DFT results

r2SCAN predicts that tetragonal NbAl<sub>3</sub> in P4/mmm has an elastic Debye temperature of 407.3 K.
DD-RSH-CAM gives orthorhombic ScGa<sub>2</sub>AlN<sub>4</sub> in Amm2 (under uniaxial strain of +0.75% in the [100] direction) a theoretical smallest direct gap of 4.203 eV.
HSE06 predicts that ZB InP (under biaxial strain of +2% in the (110) plane) (remark: without LO-TO splitting) has a highest zone-center phonon frequency of 293 cm⁻¹. Experimentally, unstrained InP (zincblende, F-43m) has a highest zone-centre phonon of 308.2 cm⁻¹ (4.2 K, quoted from earlier work).
PBEsol gives tetragonal YCuAu<sub>2</sub> in P4/mmm a formation energy of -0.4 eV per atom.
PET-OMat-S (machine-learned potential) predicts that rhombohedral Al<sub>2</sub>NP in R3m (under biaxial strain of -1.5% in the (0001) plane) has an energy relative to the unstrained cell of 4.184 meV/atom and a mean in-plane stress, positive in tension of -3.074 GPa.
r2SCAN+D3(BJ) gives Ag5Sn in P-62m (-2% biaxial strain in the (0001) plane) a volume of 17 Å³ per atom.
PBEsol predicts that In4AlSb5 in I-4m2 has a volume of 33 Å³ per atom.
r2SCAN gives trigonal Te in P3<sub>1</sub>21 (at a pressure of 0.5 GPa) a theoretical smallest direct gap of 0.405 eV. In the lab, Te (P3121) at ambient pressure shows a band gap of 0.33 eV.
Tersoff (force field) gives orthorhombic Si<sub>3</sub>C in Imm2 (under biaxial strain of -1.5% in the (001) plane) (remark: without LO-TO splitting) a highest zone-center phonon frequency of 1327 cm⁻¹.
r2SCAN+D3(BJ)-ATM predicts that tetragonal Zn<sub>4</sub>SnSiO<sub>8</sub> in I-4 has a volume of 12 Å³ per atom.
r2SCAN gives triclinic Pb<sub>2</sub>CdS<sub>2</sub>Se in P1 a lattice constant a of 4.258 Å, a lattice constant b of 4.413 Å, a lattice constant c of 9.111 Å, a density of 6.872 g/cm³, a mean distance to the nearest neighbour of 2.672 Å and a mean distance from Cd to its 4 nearest neighbours of 2.635 Å.
rVV10 gives Hf3AuAl3Si2 in P-62m a volume of 17 Å³ per atom.